{"formula": "HCl", "sg": "I4mm", "case": "at 3 GPa", "xc": "PET-MAD-S 1.6+D3(BJ) (machine-learned potential)", "volume [Å³/atom]": 15.1, "experiment": "HCl (Cmc21) at ambient pressure: volume 19.77 Å³/atom (diffraction)"}
{"formula": "InB7N8", "sg": "Amm2, no. 38", "xc": "rev-vdW-DF2", "volume [Å³/atom]": 9.7}
{"formula": "Ti3Mo2Cu5", "sg": "P3m1, no. 156", "case": "at 15 GPa", "xc": "PET-OMat-S (machine-learned potential)", "volume [Å³/atom]": 13.2}
{"formula": "Ge2Si5C5", "sg": "Cm", "case": "at 4.5 GPa", "xc": "GGA-PBE", "volume [Å³/atom]": 12.6}
{"formula": "Li6LaYAs4", "sg": "P2/m, no. 10", "xc": "GGA-PBE", "volume [Å³/atom]": 18.4}
{"formula": "ordered Cd0.25Zn0.75Se0.25Te0.75", "sg": "Pmm2, no. 25", "xc": "GGA-PBEsol", "volume [Å³/atom]": 28.0}
{"formula": "beta-Ga2O3", "sg": "C2/m", "case": "+2% biaxial strain in the (100) plane", "xc": "GGA-PBEsol", "volume [Å³/atom]": 10.7, "experiment": "unstrained Ga2O3 (C2/m): volume 10.44 Å³/atom (273 K, diffraction)"}
{"formula": "β-Cu2HgI4", "sg": "I-42m", "case": "+2.4% uniaxial strain along [110]", "xc": "PET-MAD-S 1.6+D3(BJ) (machine-learned potential)", "volume [Å³/atom]": 32.3, "experiment": "unstrained Cu2HgI4 (I-42m): volume 32.45 Å³/atom (diffraction)"}
{"formula": "ordered Ga0.75Al0.25N", "sg": "P3m1, no. 156", "xc": "GGA-PBEsol", "volume [Å³/atom]": 11.1}
{"formula": "SrTiO3", "sg": "Amm2", "case": "+1.6% uniaxial strain along [100]", "xc": "r²SCAN", "volume [Å³/atom]": 12.0, "experiment": "unstrained SrTiO3 (Pm-3m): volume 11.91 Å³/atom (diffraction)"}
{"formula": "Pb2HfSnO6", "sg": "P4mm", "xc": "MACE-MPA-0 (machine-learned potential)", "volume [Å³/atom]": 14.4}
{"formula": "Ba2RuNbO6", "sg": "P4/mmm, no. 123", "xc": "MACE-MPA-0 (machine-learned potential)", "volume [Å³/atom]": 14.0}
{"formula": "MnFeCoNi", "sg": "P2/m, no. 10", "case": "-1.5% biaxial strain in the (001) plane", "xc": "GGA-PBE", "volume [Å³/atom]": 10.8}
{"formula": "TiSi2O6", "sg": "C2/c, no. 15", "xc": "GGA-PBEsol", "volume [Å³/atom]": 11.7}
{"formula": "As3Sb", "sg": "Pm", "case": "at 1 GPa", "xc": "DFT-LDA", "volume [Å³/atom]": 22.4}
{"formula": "ordered Ge0.875Si0.125", "sg": "P3m1, no. 156", "case": "-0.5% biaxial strain in the (0001) plane", "xc": "GFN1-xTB (tight binding)", "volume [Å³/atom]": 23.9}
{"formula": "NiFe2", "sg": "P-3m1, no. 164", "xc": "MACE-MPA-0 (machine-learned potential)", "volume [Å³/atom]": 11.7}
{"formula": "La2NCl3", "sg": "Ibam, no. 72", "case": "-0.5% biaxial strain in the (001) plane", "xc": "GGA-PBE", "volume [Å³/atom]": 25.1}
{"formula": "ordered Li6W0.5Mo0.5N4", "sg": "P-4m2, no. 115", "xc": "GGA-PBEsol", "volume [Å³/atom]": 9.7}
{"formula": "Cr3Ge2", "sg": "P-6m2, no. 187", "xc": "DFT-LDA", "volume [Å³/atom]": 13.2}
{"formula": "Ga6AlAs6Sb", "sg": "Cm", "case": "at 1 GPa", "xc": "GGA-PBEsol", "volume [Å³/atom]": 23.5}
{"formula": "NaLaZr2O6", "sg": "I-42m, no. 121", "xc": "MACE-MPA-0+D3(BJ) (machine-learned potential)", "volume [Å³/atom]": 13.7}
{"formula": "BaSnO2S", "sg": "P4/mmm, no. 123", "xc": "PBE+D3", "volume [Å³/atom]": 18.6}
{"formula": "RbMn3F10", "sg": "Pmma", "xc": "PBE+U", "volume [Å³/atom]": 14.1}
{"formula": "Cu", "sg": "Fm-3m", "xc": "GFN1-xTB (tight binding)", "volume [Å³/atom]": 14.0, "experiment": "volume 11.81 Å³/atom (diffraction)"}
{"formula": "Hf3VCN3", "sg": "I4mm, no. 107", "case": "-1% biaxial strain in the (001) plane", "xc": "GGA-PBE", "remark": "doubtful", "volume [Å³/atom]": 11.2}
{"formula": "SnCSi6", "sg": "P-42m", "xc": "GGA-PBE", "volume [Å³/atom]": 19.0}
{"formula": "Pb2ZrTiO6", "sg": "I4mm", "xc": "MACE-MPA-0 (machine-learned potential)", "volume [Å³/atom]": 14.2}
{"formula": "Cu3In5", "sg": "Pm, no. 6", "xc": "PET-OMat-S (machine-learned potential)", "volume [Å³/atom]": 20.7}
{"formula": "Cs2RbBiF6", "sg": "Fm-3m, no. 225", "case": "+0.8% biaxial strain in the (001) plane", "xc": "PET-OMat-S (machine-learned potential)", "volume [Å³/atom]": 25.1, "experiment": "unstrained Cs2RbBiF6 (Fm-3m): volume 22.96 Å³/atom (diffraction)"}
{"formula": "AlB3N4", "sg": "Imm2, no. 44", "case": "at 2 GPa", "xc": "GFN1-xTB (tight binding)", "volume [Å³/atom]": 10.2}
{"formula": "SrMgS2", "sg": "P4/mmm, no. 123", "xc": "r²SCAN", "volume [Å³/atom]": 23.3}